Formula	Space group	System	Theory	Result	observed
BaPtSi3	I4mm	Ca substituting for Ba, 1 in 5	LDA	density of electronic states g(E) within roughly 0.4 eV on either side of the Fermi level 0.323 states/eV per atom	-
manganese dioxide (MnO2)	P42nm	-	r²SCAN	largest on-site spin moment 2.405 μ_B	MnO2 (rutile, P42/mnm): ordered moment 2.34 μB (for Mn, neutron scattering)